PET-OMAD-S (machine-learned potential) run on M'-lutetium tantalate finished: volume = 12 Å3/atom [experiment: volume = 11.92 Å³/atom (diffraction)]
r2SCAN run on TiPdAl (P63/mmc) finished: volume = 15 Å3/atom
PBEsol run on RhAsSe (#29) finished: volume = 17 Å3/atom
SOGGA run on Ti8ZnPt3 (#12) finished: volume = 15 Å3/atom
optB88-vdW run on TiSi2C3 (#156) finished: volume = 11 Å3/atom
HSE06 run on Ca2Au (#64), under uniaxial strain of +0.5% in the [100] direction finished: volume = 35 Å3/atom
AM05 run on Cs3Au2I (#123) finished: volume = 42 Å3/atom
PBEsol run on ZnSnBi2 (#122), under uniaxial strain of +1.5% in the [001] direction finished: volume = 34 Å3/atom